Calculated properties

YS (space group Fm-3m), on the lattice of LaS; PBEsol; elastic stiffness c44 17.47 GPa; Poisson's ratio from the Hill-averaged bulk and shear moduli 0.245; polycrystalline longitudinal sound velocity 4.245 km/s; vt (polycrystal) 2.466 km/s; Debye temperature from elastic constants 280.8 K; vs measured: YS (Fm-3m): longitudinal speed of sound = 5.79 km/s (from the elastic constants, on a single crystal); unstrained YS (Fm-3m): C44 = 30 GPa, transverse speed of sound = 3.181 km/s (single crystal, isotropic average of ultrasonic single-crystal elastic constants), Debye temperature = 370 K (from elastic constants, calculated from measured sound velocities, sound velocity); unstrained YS (NaCl type, Fm-3m): Poisson's ratio = 0.284 (polycrystal)
rhombohedral ordered Ca₂NBr₀.₅I₀.₅ (space group #166); r2SCAN; elastic stiffness c13 25.14 GPa; elastic stiffness c33 103.7 GPa; elastic stiffness c44 31.56 GPa; Poisson's ratio from the Hill-averaged bulk and shear moduli 0.229; polycrystalline longitudinal sound velocity 5.371 km/s; vt (polycrystal) 3.184 km/s
rhombohedral Ag₃AsSe₃ (space group #161); LAK (remark: doubtful: it includes the strain energy of another functional's geometry); E_form -0.2 eV per atom; vs measured: formation enthalpy = -101.8 kJ/mol (powder, 298 K, EMF with solid electrolyte)
tetragonal NpSn₃ (space group #123); r2SCAN; mean density of states in a window of roughly ±0.4 eV centred on EF 0.703 states/eV per atom; maximum atom-resolved spin moment 3.847 μ_B; vs measured: NpSn3 (Pm-3m): ordered moment = 0.28 μB (for Np)